r2SCAN meta-GGA gives Ta$_{8}$Pd$_{36}$Ag$_{4}$C [P4mm] (spin polarization neglected) a crystal density of 12.78 g/cm³, a crystal binding energy relative to isolated atoms of 5.03 eV atom⁻¹ and a density of states at the Fermi level of 0.229 per eV per atom.
HSE06 hybrid DFT predicts that K$_{2}$U$_{2}$O$_{7}$ [P2$_{1}$/c] has a calculated minimum direct energy gap of 3.61 eV.
r2SCAN+rVV10 gives Au2InGa [P21/m] a shear modulus G of 24 GPa and a Young's modulus of elasticity of 66 GPa.
r2SCAN+rVV10 predicts that CuIn31P32 [P-43m] has a compression modulus of 71 GPa.
r2SCAN+rVV10 gives Al2SbAs [I-42d] a crystal density of 4.04 g/cm³, an E$_{hull}$ (compound itself excluded from the hull) of 18 meV/atom and a crystal binding energy relative to isolated atoms of 3.74 eV atom⁻¹.
r2SCAN meta-GGA gives the (0 0 1) FeNi$_{4}$Zn$_{3}$ surface [P4/mmm] an E$_{surf}$ of 1.9 J m-2.
r2SCAN meta-GGA gives TiV$_{6}$W$_{5}$ [Immm] (remark: the magnetic order is undecided) a largest atomic magnetic moment of 0.27 Bohr magnetons, a saturation magnetization of 0.06 T, an absolute DOS spin polarization at E$_{F}$ of 7 % and a lowest energy among non-FM spin configurations, referenced to FM of 0.0 meV per magnetic atom.
r2SCAN+rVV10 gives the (1 1 0) InSb$_{2}$Te surface [P4/mmm] an E$_{surf}$ of 0.4 J m-2.
r2SCAN meta-GGA gives CaLu$_{2}$ZrN$_{4}$ [Fmm2] an enthalpy of formation of -1.9 eV atom⁻¹.
r2SCAN meta-GGA gives TmZr$_{3}$ [P6$_{3}$/mmc] a crystal density of 7.43 g/cm³ and a density of states at the Fermi level of 0.65 per eV per atom.
HSE06 hybrid DFT gives rutile SnO2 [P42/mnm] a V/N of 12 Å^3/atom. Measurements on SnO2 (P42/mnm) find a volume of 11.92 Å³/atom (diffraction).
r2SCAN meta-GGA gives ZnSnAsP [I212121] a shallow-donor binding energy in the hydrogenic effective-mass approximation of 4.0 meV, an effective Bohr radius of a hydrogenic donor of 126.6 Å and a total (electronic + ionic) dielectric constant ε$_{0}$ for screening of a point charge of 14.2.
r2SCAN meta-GGA predicts that Bi$_{2}$Te$_{2}$O$_{5}$(TeO$_{3}$)$_{2}$ [P2$_{1}$/c] has a crystal density of 6.90 g/cm³, an E$_{hull}$ (compound itself excluded from the hull) of -6 meV/atom and a crystal binding energy relative to isolated atoms of 3.81 eV atom⁻¹. Experiment gives Bi2Te2O5(TeO3)2 (chekhovichite, P21) a density of 6.88 g/cm³ (measured specific gravity).
r2SCAN meta-GGA predicts that FeCo$_{4}$Ga [C2/m] has a crystal density of 8.71 g/cm³, an E$_{hull}$ (compound itself excluded from the hull) of 57 meV/atom, a crystal binding energy relative to isolated atoms of 4.52 eV atom⁻¹ and a density of states at the Fermi level of 0.68 per eV per atom.
r2SCAN+rVV10 predicts that Y$_{5}$PS$_{4}$ [I4/m] has a calculated energy gap of 0.0 eV.
r2SCAN+rVV10 gives Bi$_{4}$As$_{3}$Se [Pm] a crystal density of 8.55 g/cm³, an E$_{hull}$ (compound itself excluded from the hull) of 58 meV/atom, a crystal binding energy relative to isolated atoms of 2.83 eV atom⁻¹ and a density of states at the Fermi level of 0.36 per eV per atom.
r2SCAN meta-GGA gives Ce$_{3}$FeC$_{3}$ [P6$_{3}$/m] (remark: the magnetic order is undecided) a largest atomic magnetic moment of 1.54 Bohr magnetons, a saturation magnetization of 0.39 T, an absolute DOS spin polarization at E$_{F}$ of 30 % and a lowest energy among non-FM spin configurations, referenced to FM of 1 meV per magnetic atom.
r2SCAN+rVV10 predicts that L10 TiGa has a mean energy for a set of vacant lattice sites of 1.59 eV.
r2SCAN meta-GGA predicts that the (10$\bar{1}$7) NaCeS$_{2}$ surface [R$\bar{3}$m] has an E$_{surf}$ of 0.5 J m-2.
r2SCAN meta-GGA predicts that Ca2Pd3 [Cmce] has a compression modulus of 76 GPa.
r2SCAN meta-GGA predicts that johachidolite (CaAlB$_{3}$O$_{7}$) has a compression modulus of 198 GPa.
r2SCAN meta-GGA predicts that the (11-1) surface of NiPtGe2 [P21/m] has a r2SCAN E$_{ads}$(H$_{2}$O, molecular) of -0.53 eV.
the study of a defect (r2SCAN, against HSE06's band edges) gives O$_\text{i}$ in Cu$_{2}$GeO$_{3}$ [Cc] a ΔE$_{f}$ of the defect at midgap under optimal growth conditions for its formation of 0.10 eV and an interstitial E$_{f}$ at E$_{F}$ = E$_{g}$/2 (elemental chemical potential) of -1.44 eV.
GGA-PBEsol gives Zr4CN3 [R-3m] an enthalpy of formation of -1.7 eV atom⁻¹.